First-principles data

Li2ZnSiO4 (space group Pmn21)
functional: DFT-r2SCAN
gap slope with pressure: 49.9 meV/GPa
calculated gap slope with log volume: -5.04 eV
calculated least direct gap slope with log volume: -5.52 eV
hydrostatic bulk modulus: 101 GPa

potassium bromate (KBrO$_{3}$) (space group R3m, rhombohedral)
functional: DFT-r2SCAN
gap slope with pressure: -164 meV/GPa
calculated gap slope with log volume: 3.47 eV
calculated least direct gap slope with log volume: 3.47 eV
hydrostatic bulk modulus: 21.2 GPa
experiment: bulk modulus = 18.8 GPa (powder, high-pressure X-ray diffraction)

Na2CO3 (space group C2/m)
functional: DFT-r2SCAN
gap slope with pressure: 123 meV/GPa
calculated gap slope with log volume: -5.87 eV
calculated least direct gap slope with log volume: -6.26 eV
hydrostatic bulk modulus: 47.7 GPa
experiment: bulk modulus = 41 GPa (single crystal, 295 K, single-crystal X-ray diffraction in a diamond anvil cell)

C$_{6}$H$_{6}$AgLiN$_{4}$ (space group P2$_{1}$/c, monoclinic)
functional: r2SCAN+rVV10
gap slope with pressure: -242 meV/GPa
calculated gap slope with log volume: 2.52 eV
calculated least direct gap slope with log volume: 2.52 eV
hydrostatic bulk modulus: 10.4 GPa